Computed values

Q: What does PBEsol give for Fe3Co2Mn (P-3m1) (+1.5% biaxial strain in the (0001) plane)?
A: The strain perpendicular to the (0001) plane is -0.906 %.

Task: estimate the SCAN result for MgPbAs$_2$ (P3m1).
Answer: E$_{form}$ -0.20 eV per atom

Q: What does LDA give for B3 AlSb?
A: The mean atomic volume is 28.5 Å^3/atom.
In the lab, AlSb (F-43m) shows a volume of 28.86 Å³/atom (diffraction).

Q: What does HSE06 give for ordered Hf$_{0.25}$Ti$_{0.75}$O$_2$ (Cm) (+2.4% (001) biaxial strain)?
A: The computed minimum direct band gap is 4.010 eV.

Q: What does HSE06@PBE give for Mg$_3$S$_2$Se (P-3m1) ((11-20) biaxial strain, ε$_∥$ = +2%, ε$_⊥$ = 0)?
A: The computed bandgap energy is 2.84 eV.

Task: estimate the WC result for Sn (Ia-3).
Answer: mean atomic volume 32.0 Å^3/atom
In the lab, Sn (I41/amd) shows a volume of 27.05 Å³/atom (diffraction).

Task: estimate the MACE-MPA-0 (machine-learned potential) result for Ga$_2$AlN$_3$ (P3m1).
Answer: mean atomic volume 11.3 Å^3/atom

Q: What does PBEsol give for ordered Ge$_{0.5}$Si$_{0.5}$C (R3m) (-1% (11-20) biaxial strain)?
A: The strain perpendicular to the (11-20) plane is 0.354 %.

Q: What does vdW-DF-cx give for MnHfO$_2$Br$_2$ (Cmm2) (remark: doubtful)?
A: The electron band mass is 3.01 m0.

Q: What does PBEsol give for PtCu$_3$Al$_6$ (Pm) (uniaxially strained by +1% along [001])?
A: The a-axis lattice constant is 5.011 Å, the lattice parameter b is 4.134 Å, the lattice parameter c is 7.239 Å, the mass density is 6.064 g/cc, the average distance from each atom to its closest neighbor is 2.467 Å and the d$_{min}$(Pt–first shell) is 2.476 Å.

Q: What does LDA give for ordered LiTa$_{0.5}$Nb$_{0.5}$O$_3$ (R3) (uniaxially strained by +3.6% along [0001])?
A: The electron band mass is 1.11 m0.

Q: What does rigid-ion Morse (force field) give for ordered Ba$_{0.5}$Ca$_{0.5}$TiO$_3$ (I4mm) (remark: doubtful: it relaxed to a cell whose proportions differ from the given one's by over 8%; without LO-TO splitting)?
A: The maximum zone-center phonon frequency (no LO-TO splitting) is 848 1/cm.

Q: What does PBE give for PbSiGe$_2$ (P3m1)?
A: The mean atomic volume is 27.3 Å^3/atom.

Q: What does LDA give for Mo$_2$Nb$_2$CN$_3$ (I4/mmm) (at 10 GPa)?
A: The DOS within ~0.2 eV of E$_F$ is 0.559 states/eV per atom.

Q: What does MACE-MPA-0 (machine-learned potential) give for PdAuAl4 (R-3m) (at 2.5 GPa)?
A: The mean atomic volume is 17.6 Å^3/atom.

Q: What does GFN1-xTB (tight binding) give for SnSi3Ge4 (Amm2) (+2.4% shear strain between [100] and [001])?
A: The E$_{strained}$ − E$_{unstrained}$ is 1.541 meV atom⁻¹ and the shearing stress is 0.859 GPa.

Q: What does PBEsol give for CsCaBr$_3$ (P6$_3$/mmc)?
A: The mean atomic volume is 36.3 Å^3/atom.

Task: estimate the PBE+D3 result for ordered Ga$_{0.5}$Al$_{0.5}$P$_{0.875}$As$_{0.125}$ (P3m1) (uniaxially strained by -0.5% along [0001]).
Answer: electron band mass 0.33 m0

Task: estimate the PBE result for pyrite-type NiAs2 (Pa-3).
Answer: DOS within ~0.4 eV of E$_F$ 0.303 states/eV per atom, polycrystalline shear modulus in the Voigt-Reuss-Hill approximation 56.07 GPa, E$_{VRH}$ 144.8 GPa, c$_{11}$ 238.6 GPa, c$_{12}$ 53.93 GPa and c$_{44}$ 39.69 GPa

Task: estimate the r2SCAN+D3(BJ) result for ordered AlP$_{0.5}$As$_{0.5}$ (R3m).
Answer: c$_{13}$ 43.01 GPa, c$_{33}$ 169.7 GPa, c$_{44}$ 42.56 GPa, VRH Poisson's ratio 0.261, empirically estimated Vickers hardness 7.311 GPa and longitudinal sound speed in the polycrystalline material 6.951 km/s

Q: What does CHGNet 0.3.0+D3(BJ) (machine-learned potential) give for In3AlAs4 (R3m) (+0.75% biaxial strain in the (0001) plane)?
A: The mean atomic volume is 26.8 Å^3/atom.

Q: What does LAK give for NbMo3C2N2 (Pm) (-2.4% biaxial strain in the (010) plane)?
A: The DOS within ~0.2 eV of E$_F$ is 0.297 states/eV per atom.

Task: estimate the PBEsol result for Y3CuAg2Mg3 (Amm2).
Answer: E$_{form}$ -0.08 eV per atom

Task: estimate the LDA result for α-NaS (P-62m).
Answer: electron band mass 0.35 m0

Task: estimate the GLLB-SC result for moissanite-6H (SiC) (uniaxially strained by -0.5% along [11-20]) (remark: doubtful: the k-points may have missed a band edge, or a crossing of bands).
Answer: electron band mass 0.59 m0
Experiment gives unstrained SiC (6H, P63mc) an electron mass of 0.61 m_e.

Task: estimate the r²SCAN result for ordered Ta$_{0.5}$Nb$_{0.5}$Ru (P4mm) (at 4 GPa).
Answer: mean atomic volume 15.6 Å^3/atom

Task: estimate the PBE result for Rb3Bi2 (C2/c).
Answer: DOS within ~0.2 eV of E$_F$ 0.999 states/eV per atom

Task: estimate the r²SCAN result for ScGe$_2$SbTe$_5$ (P3m1).
Answer: m$_h$* (harmonic average over directions) 0.082 m0

Q: What does PBEsol give for Ga$_5$NP$_3$As (Imm2)?
A: The mean atomic volume is 18.5 Å^3/atom.

Q: What does PBE+D3(BJ) give for WVS4 (P-6m2)?
A: The a-axis lattice constant is 3.149 Å, the lattice parameter c is 11.85 Å, the mass density is 5.924 g/cc, the average distance from each atom to its closest neighbor is 2.376 Å, the d$_{min}$(V–first shell) is 2.347 Å and the longest V–X distance (X = first-shell neighbor) is 2.347 Å.

Task: estimate the WC result for MgSnN$_2$ (P3m1) (-1% (0001) biaxial strain).
Answer: E$_{strained}$ − E$_{unstrained}$ 2.266 meV atom⁻¹ and average in-plane stress (σ$_{xx}$ + σ$_{yy}$)/2 (tensile > 0) -2.569 GPa

Task: estimate the PBEsol result for FePt2Ni (P4/mmm) (+1% uniaxial strain along [001]).
Answer: mean atomic volume 13.2 Å^3/atom